## fluorite CdF₂, on the lattice of HgF2
PBEsol results
shear modulus (Hill average): 19.91 GPa
Young's modulus (Hill average): 54.59 GPa
elastic constant C11: 138.9 GPa
elastic constant C12: 36.14 GPa
elastic constant C44: 9.22 GPa
lab value: unstrained CdF2 (Fm-3m): C44 = 21.8 GPa; unstrained CdF2 (cubic, Fm-3m): C11 = 184 GPa; unstrained CdF2 (fluorite, Fm-3m): shear modulus = 33.01 GPa (295 K, Hill average of single-crystal constants, ultrasonic pulse), C12 = 66.2 GPa (single crystal, 295 K)

## matlockite-type BaFCl in P4/nmm, #129
PET-OMAD-S (machine-learned potential) results
shear modulus (Hill average): 19.00 GPa
Young's modulus (Hill average): 49.92 GPa
elastic constant C11: 71.53 GPa
elastic constant C12: 26.43 GPa
elastic constant C13: 35.70 GPa
elastic constant C33: 63.06 GPa
lab value: C11 = 71.9 GPa (sound velocities), C12 = 28.2 GPa (sound velocities), C13 = 31.9 GPa (sound velocities), C33 = 65.6 GPa (sound velocities)